Calculated properties

crystal  symmetry  system  functional  remark  result  expt.
monoclinic C28H18N2O2  P2_1/c  at 4.5 GPa  HSE06+D3(BJ)  -  calculated E_gap 0.7 eV  C28H18N2O2 (P21/c): optical gap = 1.7 eV (film, UV-vis absorption edge)
Y2Cu4As5  I4/mmm  +0.8% uniaxial strain along [110]  PBEsol  -  DOS near E_F (about ±0.4 eV) 0.303 states/eV per atom; strain energy 0.446 meV per atom; uniaxial tensile stress (negative in compression) 0.959 GPa  -
C10H10Cl4N2Pt  C2/m  at 3 GPa  HSE06+D3(BJ)  -  calculated E_gap 2.1 eV  -
TiSn2  Fddd  -  SCAN+rVV10  -  DOS near E_F (about ±0.4 eV) 0.667 states/eV per atom  -
orthorhombic Rb3AgH4  Imm2  -  HLE16  doubtful  harmonic average of the effective mass of holes over crystal directions 2.092 m_e  -
cubic MgSn3C  Pm-3m  -  WC  -  calculated E_gap 0.0 eV  -
monoclinic TiTa2Nb4  C2/m  -  PET-OMAD-S (machine-learned potential)  -  enthalpy of formation 0.0 eV atom⁻¹  -
trigonal PdAu2In2  P-3m1  -  PET-OMat-S (machine-learned potential)  -  average volume per atom 21 A^3/atom  -